luberoite (Pt5Se4), -4.5% biaxial strain in the (001) plane | GFN1-xTB (tight binding) | average volume per atom 18.8 Å³/atom; vs lab value: unstrained Pt5Se4 (P21/c): volume = 18.35 Å³/atom (diffraction)